{"compound": "In7AlAs8", "space_group": "Pmm2", "method": "MS2", "calculated lowest direct bandgap [eV]": 0.219}
{"compound": "La2GeBr2", "system": "sheet, +1.6% biaxial strain in its plane", "method": "LDA", "calculated lowest direct bandgap [eV]": 0.461}
{"compound": "thiospinel ZnCo₂S₄", "system": "+2.4% biaxial strain in the (110) plane", "method": "PBEsol", "calculated lowest direct bandgap [eV]": 0.470}
{"compound": "Hf₃Zr₂O₁₀", "space_group": "I4/mmm, tetragonal", "system": "+3% biaxial strain in the (001) plane, other dimensions held", "method": "SCAN", "calculated lowest direct bandgap [eV]": 3.617}
{"compound": "Sc₂Ga₂Al₃N₇", "space_group": "Cm, monoclinic", "system": "-1.2% biaxial strain in the (001) plane", "method": "PBEsol", "calculated lowest direct bandgap [eV]": 2.389}
{"compound": "α-silicon nitride", "system": "-1.5% uniaxial strain along [0001]", "method": "HSE06@PBE", "calculated lowest direct bandgap [eV]": 5.993, "measured": "unstrained Si3N4 (P31c): optical gap = 5.6 eV (powder, diffuse reflectance edge)"}
{"compound": "Al₂PCl₂Br", "space_group": "P2/m, monoclinic", "method": "HSEsol", "calculated lowest direct bandgap [eV]": 2.680}
{"compound": "InGa2ScN4", "space_group": "P-42m", "system": "-1% uniaxial strain along [100]", "method": "GLLB-SC", "calculated lowest direct bandgap [eV]": 3.196}